We ran PBEsol on δ-WC and found that its volume per atom is 10.3 A^3/atom. Experimentally, WC (P-6m2) has a volume of 10.32 Å³/atom (diffraction).
We ran SevenNet-l3i5 (machine-learned potential) on Br1 Cl2 Li2 Rb1 [Immm] and found that its lowest q = 0 optical phonon frequency ν$_{opt}$ (minus sign if imaginary) is -95.36 1/cm.
When ordered Sr$_{0.5}$Ca$_{0.5}$O [R-3m, No. 166] (-1% biaxial strain in the (0001) plane) is calculated with TASK, the harmonic average of the effective mass of holes over crystal directions is 0.998 mₑ.
We ran HSE06 on Ba2AgSbO6 [I4/m] (-2.4% uniaxial strain along [001]) and found that its lattice parameter along the a axis is 5.620 angstrom, its lattice parameter c is 9.081 angstrom, its mass density is 6.951 g/cm³, its ⟨d$_{NN}$⟩ is 2.138 angstrom, its minimum first-shell distance around Ag is 2.008 angstrom and its maximum distance from Ag to its first-shell neighbors is 2.008 angstrom.